rock-salt LaP [Fm-3m] by PBEsol => ν (Hill average) 0.251, isotropic aggregate VP 5.148 km/s, transverse sound velocity vt of the polycrystalline aggregate 2.968 km/s, ΘD (elastic) 328.3 K
Sr [Fm-3m] by r2SCAN (remark: doubtful) => ν (Hill average) 0.290 [experiment: Poisson's ratio = 0.28 (fcc, polycrystal, derived from measured elastic moduli)]
galena (PbS) [Fm-3m] by LDA => ν (Hill average) 0.272, isotropic aggregate VP 3.750 km/s, transverse sound velocity vt of the polycrystalline aggregate 2.099 km/s, ΘD (elastic) 238.2 K [experiment: Poisson's ratio = 0.27 (295 K, Voigt-Reuss-Hill average of measured elastic constants), longitudinal speed of sound = 3.45 km/s (300 K, ultrasonic pulse-echo), transverse speed of sound = 1910 m/s (NaCl type), Debye temperature = 225 K (cubic NaCl, calorimetric, three-dimensional Debye fit, 50 K to room temperature)]
CsCl-type IrAl by PBEsol => ν (Hill average) 0.323, isotropic aggregate VP 5.308 km/s, transverse sound velocity vt of the polycrystalline aggregate 2.716 km/s, ΘD (elastic) 381.6 K